Simulation summary

Compound  Symmetry  Functional  Result  experimental value
copper chromium disulfide  R3m, #160  DFT-PBEsol  maximum local spin moment 2.815 μ_B  ordered moment = 2.37 μB (for Cr, by neutron diffraction)
ScLu3Gd4O12  P-1, #2  DFT-HSE06  calculated E_g 6.01 eV  -